According to SevenNet-l3i5 (machine-learned potential), WC-type NbN in P-6m2 (+0.75% biaxial strain in the (11-20) plane) has an average volume per atom of 11.2 A^3/atom. Experimentally, unstrained NbN (P-6m2) has a volume of 10.44 Å³/atom (diffraction).
According to MACE-MPA-0 (machine-learned potential), tetragonal Hf4NbC5 in I4/mmm has an average volume per atom of 12.3 A^3/atom.
According to SevenNet-0 (machine-learned potential), MgSnGe2N4 in Cm has an average volume per atom of 14.0 A^3/atom.
At the PBE+U level, triclinic Fe6NiO8 in P-1 shows an average volume per atom of 10.6 A^3/atom.
At the PBE level, trigonal Al4TiC4 in P-3m1 shows an average volume per atom of 11.3 A^3/atom.
According to PBE, cubic Y4OsCo6Sn6 in Im-3m has an average volume per atom of 18.6 A^3/atom.
At the PET-OMat-S (machine-learned potential) level, orthorhombic La4PdGe8 in Pmm2 (5 GPa) shows an average volume per atom of 22.3 A^3/atom.
According to PBE, hexagonal Dy3NiGaSe7 in P63 has an average volume per atom of 23.4 A^3/atom.